| crystal | symmetry | system | functional | remark | result | expt. |
|---|---|---|---|---|---|---|
| Cu2Be2O5 | #17 | - | r²SCAN | - | net magnetic moment μ 0.0 Bohr magnetons per atom | - |
| TlCaCd4O(OH)6F5 | #6 | (001)-oriented surface | r2SCAN+rVV10 | may be polar | surface formation energy 0.8 J/m^2 | - |
| MoMn4C2 | #4 | - | r²SCAN | - | density ρ 6.90 g cm⁻³; decomposition energy ΔEd (compound minus competing phases) 65 meV/atom; atomisation energy per atom 4.86 eV per atom; total density of states (TDOS) at EF 0.51 per eV per atom | - |
| indium(III) hydroxide | #148 | - | HSE | - | calculated minimum direct band gap 4.81 eV; calculated band gap in the presence of spin-orbit coupling 4.68 eV | In(OH)3 (Im-3): band gap = 5.15 eV; In(OH)3 (cubic, Im-3): band gap = 4.99 eV (powder, UV-vis diffuse reflectance) |